Calculated properties

| Crystal | Symmetry | Case | Method | Remark | WF [eV] | measured |
|---|---|---|---|---|---|---|
| Al$_4$Mg | R$\bar{3}$m, #166 | (10$\bar{1}$1) surface plane, 5.0 Å thick film | DFT (LDA) | - | 3.9 | - |
| AlB2-type B$_2$Lu | - | (11$\bar{2}$0) surface plane, 6.4 Å thick film | DFT-r2SCAN | - | 3.6 | - |
| NiW$_2$ | I4/mmm, #139 | (110) surface plane, 9.0 Å thick film | RPBE | - | 4.8 | - |
| Co | Fm-3m | (001) surface, 3.5 Å film | DFT-PBE | - | 4.6 | Co (fcc, Fm-3m): work function 5 eV |
| CuGaSb$_2$Se$_5$ | P3m1, #156 | 2D sheet, 1-layer | DFT-PBE | doubtful | 4.5 | - |
| CoAl | R-3m | (10-10) surface, 3.9 Å film | DFT-PBEsol | - | 4.4 | - |
| HfS$_2$SeTaTe | - | 2D sheet | RPBE | - | 4.6 | - |
| fluorite-type NiSi$_2$ | - | (111) surface plane, 18.7 Å thick film | DFT-PBEsol | - | 4.6 | NiSi2 (Fm-3m): work function 5.03 eV |
| Cu | - | (001) surface plane, 16.3 Å thick film | DFT-PBE | - | 4.5 | work function 4.6 eV (single crystal, (001) face) |
| HfS$_2$TaTe$_2$ | P2/m, #10 | 2D sheet, 3 layers thick | r2SCAN+D3(BJ) | - | 4.7 | - |
| Cs$_2$Pt$_3$S$_2$Se$_2$ | Fmm2, #42 | (110) surface plane, 8.4 Å thick film | DFT-PBEsol | - | 4.2 | - |
| LiO$_2$Ti | I4$_1$/amd, #141 | (001) surface plane, 6.3 Å thick film | DFT-PBEsol | - | 2.4 | - |
| NiSi | - | (001) slab, thickness ~8 Å, Al replacing the outermost Si atoms | DFT-PBE | - | 4.0 | - |
| Pb$_2$Pd | I4/mcm, #140 | (101) surface plane, 6.7 Å thick film | DFT (LDA) | - | 4.1 | - |
| NbMoCN | P63mc | (11-20) surface, 4.4 Å film | DFT-PBE | - | 3.8 | - |
| Ta4SeS | - | Cl substituting for S in a sheet, 1 in 4 | PW91 | doubtful | 3.8 | - |
| Ni$_2$Pt | - | (001) slab, slab thickness ca. 12 Å, Miller indices {110} in the underlying cubic lattice, Cu substitution at the outermost Ni positions | DFT-PBEsol | - | 4.6 | - |
| NbTi | Cmmm, #65 | (100) surface plane, 9.8 Å thick film | DFT-PBE | - | 3.5 | - |
| Pt2Pd3 | - | (100) film, about 8 Å thick ({211} on the underlying cubic axes) | DFT-PBE | - | 5.2 | - |
| CoFe | - | (010) slab, around 10 Å thick, {110} surface in the parent cubic setting | optB88-vdW | - | 5.2 | - |
| Au | Fm-3m | (111) surface, 14.2 Å film | DFT-PBEsol | doubtful | 5.3 | work function 5.31 eV (fcc, (111) face) |
| ordered Hf$_{0.75}$Zr$_{0.25}$N | R$\bar{3}$m, #166 | (11$\bar{2}$0) surface plane, 6.4 Å thick film | DFT (LDA) | - | 3.2 | - |
| Co$_2$NiSi$_6$ | I4/mmm, #139 | (100) surface plane, 7.5 Å thick film | DFT-r2SCAN | - | 5.1 | - |
| ordered Hf$_{0.5}$Ti$_{0.5}$Si | Pmc2$_1$, #26 | (010) surface plane, 10.2 Å thick film | DFT-PBEsol | - | 4.0 | - |
| Au$_2$CaCd | Fm$\bar{3}$m, #225 | (110) surface plane, 4.9 Å thick film | DFT-r2SCAN | - | 3.3 | - |
| Mo | Im-3m | (111) surface, 4.6 Å film | DFT-PBE | doubtful | 3.9 | work function 4.4 eV (single crystal, (111) face, thermionic emission) |
| rock-salt ZrN | Fm-3m | (001) surface, 11.5 Å film | DFT-PBE | - | 2.3 | ZrN (Fm-3m): work function 3.9 eV |
| rock-salt SeSn | Fm$\bar{3}$m, #225 | (110) surface plane, 10.5 Å thick film | DFT-PBEsol | - | 4.1 | SeSn (Pnma): work function 3.9 eV |
| ordered Zr$_{0.4}$Ti$_{0.6}$N | C2/m, #12 | (001) surface plane, 19.5 Å thick film | DFT-PBEsol | - | 2.3 | - |
| NbSiC2 | P63mc | (10-10) surface, 11.0 Å film | r2SCAN+rVV10 | - | 4.1 | - |
| hcp Ag | P6$_3$/mmc, #194 | (0001) surface plane, 4.7 Å thick film | DFT (LDA) | doubtful: the k-mesh, or the interpolation on it, may be too coarse | 5.1 | Ag (Fm-3m): work function 4.3 eV (approximate) |
| Ir$_3$Li | Imm2, #44 | (100) surface plane, 5.3 Å thick film | DFT-PBEsol | - | 4.5 | - |